Calculated properties

Within MACE-MPA-0 (machine-learned potential), ordered Ge0.2Sn0.8 (R-3m) is found to have a ΔH_f of 0.0 eV atom⁻¹.
Within HSE06@PBE, rhombohedral CdSnO3 (ε_[0001] = +0.8%, uniaxial) is found to have a calculated bandgap of 2.7 eV. Experimentally, unstrained CdSnO3 (ilmenite, R-3) has a band gap of 3.07 eV.
face-centered cubic Ir was studied in DFT-PBE, where its elastic stiffness constant C44 equals 255.5 GPa, its Hill-averaged Poisson ratio equals 0.246, its longitudinal wave velocity of the polycrystalline aggregate equals 5.310 km s⁻¹, its transverse acoustic velocity v_T in polycrystalline form equals 3.083 km s⁻¹ and its Θ_D (elastic) equals 417.3 K. In experiments on it, the C44 is 256 GPa (fcc, 298 K), the Poisson's ratio is 0.26, the longitudinal speed of sound is 5380 m/s (fcc, 293 K), the transverse speed of sound is 3050 m/s (fcc) and the Debye temperature is 420 K (cubic).
Within r2SCAN0, sphalerite (ZnS) is found to have a calculated bandgap of 4.5 eV. Experiment gives it a band gap of 3.66 eV (β).